{"formula": "SnGeSi2O8", "sg": "C2", "xc": "r²SCAN", "mh* (harmonic average over directions) [m_0]": 3.430, "isotropic shear modulus μ (Hill approximation) [GPa]": 23.40, "VRH Young's modulus [GPa]": 46.96, "highest Gamma-point phonon wavenumber of the calculated cell [1/cm]": 1101}
{"formula": "CuAl2O2S2", "sg": "Imma, #74", "case": "Cl_S defect, 1 out of 8", "xc": "GGA-PBEsol", "unit-cell parameter a [angstrom]": 5.987, "b-axis lattice constant [angstrom]": 7.058, "lattice parameter c [angstrom]": 8.535, "mean dopant–neighbour distance over the 5 closest atoms [angstrom]": 2.509, "ΔV/V (per-atom volumes) [%]": -0.042}
{"formula": "GeSb2Se2Te2", "sg": "R3m, #160", "case": "two-dimensional crystal, N = 2 layers", "xc": "DFT-LDA", "remark": "doubtful", "work function [eV]": 5.5}
{"formula": "CdZn5S6", "sg": "P3m1, #156", "case": "Cu_Zn defect (site 3 of 5), 1 out of 15", "xc": "GGA-PBE", "unit-cell parameter a [angstrom]": 3.890, "lattice parameter c [angstrom]": 19.23, "mean dopant–neighbour distance over the 4 closest atoms [angstrom]": 2.326, "ΔV/V (per-atom volumes) [%]": -0.697}
{"formula": "(10-10) MgS surface", "sg": "P6_3mc, #186", "case": "d_slab = 7.0 Å", "xc": "HSE06@PBE", "theoretical bandgap [eV]": 3.8}
{"formula": "(11-20) Ca3S2Se surface", "sg": "P-6m2, #187", "case": "d_slab = 4.0 Å", "xc": "DFT-LDA", "electron affinity (EA) [eV]": 2.8}
{"formula": "SnSb2Se2Te2", "sg": "R3m, #160", "case": "two-dimensional crystal, N = 2 layers", "xc": "PBE+D3(BJ)", "remark": "doubtful", "VBM depth below vacuum [eV]": 5.0}
{"formula": "(100) CeGa2Al2 surface", "sg": "I4/mmm, #139", "case": "d_slab = 4.2 Å", "xc": "GGA-PBE", "highest spin magnetic moment among all atomic sites [μB]": 0.819}
{"formula": "(010) γ-Y2Si2O7 surface", "case": "d_slab = 10.8 Å", "xc": "DFT-LDA", "VBM depth below vacuum [eV]": 6.7}
{"formula": "MoSeTe", "sg": "P-3m1, #164", "case": "two-dimensional crystal, layer count 1", "xc": "DFT-LDA", "enthalpy of formation [eV per atom]": -0.5}
{"formula": "(11-20) BaSn5 surface", "sg": "P6/mmm, #191", "case": "d_slab = 10.7 Å", "xc": "r²SCAN", "surface energy σ [J/m²]": 0.4}
{"formula": "(010) ordered Cd0.5Zn0.5Se surface", "sg": "Cm, #8", "case": "d_slab = 4.1 Å", "xc": "PBE0@PBE", "theoretical minimum vertical band gap [eV]": 4.023, "experiment": "bulk Cd0.5Zn0.5Se (alloy, F-43m): band gap 2.1 eV (experimental value quoted from Adachi's 2009 compilation)"}
{"formula": "Ta2NbC3", "sg": "Immm, #71", "xc": "DFT-LDA", "average DOS within approximately ±0.2 eV of the Fermi level [states/eV per atom]": 0.314}
{"formula": "ordered Sc0.75Ga0.25N", "sg": "Pm-3m, #221", "xc": "GGA-PBE", "mean atomic volume [Å^3/atom]": 11}
{"formula": "(11-20) ordered Ta0.5Nb0.5C surface", "sg": "R-3m, #166", "case": "d_slab = 6.3 Å", "xc": "WC", "remark": "doubtful", "average DOS within approximately ±0.2 eV of the Fermi level [states/eV per atom]": 0.442}
{"formula": "(010) Pd7Se2 surface", "sg": "P2_1/c, #14", "case": "d_slab = 8.0 Å", "xc": "r²SCAN", "remark": "doubtful: it includes the strain energy of another functional's geometry", "surface energy σ [J/m²]": 1.1}